Simulation summary

[r²SCAN] In3O2 (R-3m): volume = 18.6 Å³ per atom
[HSE06] LaSe2 (Immm): volume = 29.6 Å³ per atom
[LDA] 3R-WS2 (R3m): volume = 17.0 Å³ per atom [observed: volume 17.74 Å³/atom (diffraction)]
[PET-OMat-S (machine-learned potential)] CaMn2Bi2 (P21/m) (remark: not the ground state): volume = 24.9 Å³ per atom
[GFN1-xTB (tight binding)] wurtzite BP (P63mc): volume = 12.0 Å³ per atom [observed: BP (F-43m): volume 11.68 Å³/atom (diffraction)]
[HSE06] Ni6Ge2Si (P-6) (remark: doubtful: it relaxed to a cell whose proportions differ from the given one's by over 8%): volume = 11.5 Å³ per atom
[LDA] Pt2Au (P-3m1): volume = 15.4 Å³ per atom
[r²SCAN] SrCaAg2P2 (P-3m1): volume = 22.1 Å³ per atom
[GFN1-xTB (tight binding)] In2GaN3 (Imm2): volume = 15.6 Å³ per atom
[r²SCAN] CaCdO2 (P4/mmm): volume = 13.4 Å³ per atom
[r2SCAN+rVV10] Ge2NiCl6 (P-3): volume = 24.2 Å³ per atom
[PBEsol] chalcostibite CuSbS2, 2 GPa: volume = 19.4 Å³ per atom [observed: CuSbS2 (Pnma) at ambient pressure: volume 20.69 Å³/atom (diffraction)]
[MACE-MPA-0 (machine-learned potential)] Gd3GaO (Pm-3m) (remark: not the ground state): volume = 22.0 Å³ per atom
[HSE06] BePb3STe3 (R3m): volume = 34.2 Å³ per atom
[PET-OMat-S (machine-learned potential)] LiO (P-62m): volume = 8.4 Å³ per atom [observed: LiO (P63/mmc): volume 8.47 Å³/atom (diffraction)]
[r2SCAN+SOC] Zr4O2SbS (P-6m2): volume = 16.2 Å³ per atom
[SG4] Pd5Sn7 (I4mm): volume = 20.5 Å³ per atom
[PBEsol] ordered CaSe0.5Te0.5 (R3m): volume = 38.4 Å³ per atom
[r²SCAN] RhCu (I41/amd): volume = 12.7 Å³ per atom
[r2SCAN+rVV10] Sr2BrClI2 (Cm): volume = 40.3 Å³ per atom
[HSE06] Pd2Ni2GeSi (P4mm): volume = 12.9 Å³ per atom
[HSE06] Ba2Pt3Ga (Pmm2): volume = 26.2 Å³ per atom
[HSE06] CsCl-type RuSi (Pm-3m), uniaxially strained by -3.6% along [111]: volume = 12.1 Å³ per atom
[r²SCAN] CdZn3Se3Te (Cm): volume = 25.6 Å³ per atom
[PET-OMat-S (machine-learned potential)] LiOsF6 (R-3): volume = 13.9 Å³ per atom
[SCAN0] Hg2SiGeP4 (I-4): volume = 21.2 Å³ per atom
[r²SCAN] ordered GaAs0.4Sb0.6 (Imm2): volume = 26.3 Å³ per atom
[r2SCAN+D4+SOC] Cd3Hg3Se5Te (P3m1): volume = 29.6 Å³ per atom
[PET-MAD-S 1.6 (machine-learned potential)] Ca3NF3 (P21/m): volume = 15.2 Å³ per atom
[SevenNet-0 (machine-learned potential)] Pb2Cd2S3Te (Pm), uniaxially strained by +1.5% along [010]: volume = 31.8 Å³ per atom
[r²SCAN] Sn2GePb2 (R-3m): volume = 35.2 Å³ per atom
[r²SCAN] Ba2MgCdZn2Se6 (C2/m), -0.8% isotropic strain within the (010) plane: volume = 25.7 Å³ per atom